Calculations on Rb2MnBr3Cl (Ama2) with r²SCAN+U+rVV10 yield a volume per atom of 34 Å³ per atom.
Calculations on Co5Pt4 (I4/mmm, No. 139) with r2SCAN yield a volume per atom of 13 Å³ per atom.
With r²SCAN+rVV10, we obtain for C4H8N10O6 (P21/c) a volume per atom of 9 Å³ per atom. In the lab, C4H8N10O6 (P21/c) shows a volume of 9.78 Å³/atom (173 K, diffraction).
With r2SCAN, we obtain for BaZr4(AsO4)6 (R-3, No. 148) a volume per atom of 16 Å³ per atom.
Calculations on Mn2S3 (manganese(III) sulfide) (P-31c, No. 163) with r2SCAN yield a volume per atom of 18 Å³ per atom.
Calculations on C12H22N10O8 (P-1, No. 2) with r²SCAN+rVV10 yield a volume per atom of 8 Å³ per atom.
With r2SCAN, we obtain for Pu3Cl3F5 (P-62m, No. 189) a volume per atom of 23 Å³ per atom.
Calculations on ordered Hf0.5Ti0.5Al3 (P4/mmm, No. 123) with r2SCAN yield a volume per atom of 16 Å³ per atom.
With r²SCAN+rVV10, we obtain for KPbAs (P63mc) a volume per atom of 32 Å³ per atom.
With r2SCAN, we obtain for CaFeAl3 (Pm-3m, No. 221) a volume per atom of 19 Å³ per atom.
Calculations on K3Na3CdBr8 (R-3m, No. 166) with r²SCAN+rVV10 yield a volume per atom of 31 Å³ per atom.
With r2SCAN, we obtain for Pd3Cu2Zn (P-3m1, No. 164) a volume per atom of 13 Å³ per atom.
With r²SCAN+rVV10, we obtain for K4Sr2TiP4 (Cc, No. 9) a volume per atom of 30 Å³ per atom.
With r2SCAN, we obtain for Zr6NiGe2 (P-62m, No. 189) a volume per atom of 20 Å³ per atom.
With r2SCAN, we obtain for Li3PtO4 (P2/c, No. 13) a volume per atom of 9 Å³ per atom.
With r²SCAN+rVV10, we obtain for (C6H8N4)I2 (C2/m, No. 12) a volume per atom of 12 Å³ per atom.
Calculations on La6Sc2Mg (C2/m, No. 12) with r2SCAN yield a volume per atom of 33 Å³ per atom.
Calculations on CrPSe2S2 (C2/m, No. 12) with r²SCAN+rVV10 yield a volume per atom of 22 Å³ per atom.
Calculations on ordered Cs2.5K0.5Bi (P-6m2, No. 187) with r²SCAN+rVV10 yield a volume per atom of 54 Å³ per atom.
With r2SCAN, we obtain for BaLaNpO6 (P-31c, No. 163) a volume per atom of 18 Å³ per atom.
Calculations on CsLiRu2O8 (C2/m) with r2SCAN yield a volume per atom of 17 Å³ per atom.
With r2SCAN, we obtain for Mg2IrZn3 (R-3m, No. 166) a volume per atom of 16 Å³ per atom.
With r2SCAN, we obtain for Mn3CoP4 (Pm) a volume per atom of 12 Å³ per atom.
Calculations on TlGa3I8 (C2/m, No. 12) with r²SCAN+rVV10 yield a volume per atom of 43 Å³ per atom.